Computed values

NaAgCdSe2 (P3m1)
functional: DFT-r2SCAN
V/N: 24.2 Å³ per atom

Ba2LaNbO6 (C2/m)
functional: DFT-r2SCAN
magnetic moment: 0.00 μB per atom

SmPt2Si2 (P4/nmm)
functional: DFT-r2SCAN
RMS Fermi velocity vF,rms: 5.80 10⁵ m/s

Cs2AgLuBr6 (Fm-3m)
functional: r²SCAN+rVV10
crystal density: 5.04 g/cm³
formation energy ΔEcp relative to the most competing phases: -4 meV per atom
atomisation energy per atom: 3.62 eV atom⁻¹

cubic K2LiAlF6 (Fm-3m)
functional: DFT-r2SCAN
magnetic moment: 0.00 μB per atom

scandium oxyiodide (P4/nmm)
functional: r²SCAN+D4
m*_DOS,e: 5.62 m_0
minimum CB to CB+1 separation ΔE_min around the CBM: 0.00 eV
electron effective mass in the lightest direction: 1.95 m_0
maximum directional electron effective mass: 2.90 m_0
splitting between the lowest and next conduction bands at the conduction band minimum: 0.11 eV
hole DOS mass: 3.82 m_0

YAgS2 (R3m)
functional: DFT-r2SCAN
V/N: 23.7 Å³ per atom

lithium hexafluorostannate (P-31m)
functional: DFT-r2SCAN
magnetic moment: 0.00 μB per atom

A15 Mo3Os
functional: DFT-r2SCAN
V/N: 15.3 Å³ per atom
measured: volume = 15.33 Å³/atom (diffraction)

trigonal rubidium hexafluorogermanate, gap: HSE06, wavelength: 589, thickness: 500
functional: an independent-particle absorption spectrum (r²SCAN, shifted to HSE06's gap)
remark: on HSE06's gap
α(589 nm): 0.00 per μm
maximum theoretical power conversion efficiency (PCE) of a solar absorber layer 500 nm thick: 0.0 %
RI at 589 nm: 1.45
birefringence (λ = 589 nm): 0.010
Abbe number: 114.0
measured: Rb2GeF6 (phase not stated): refractive index = 1.3898 (at 589 nm, least principal value)

antiperovskite La3AlN (Pm-3m)
functional: phonons alone in PBEsol, at 300 K
electron λ_mfp(300 K): 5.9 nm

antiperovskite La3SnN
functional: phonons alone in PBEsol, at 300 K
electron λ_mfp(300 K): 4.0 nm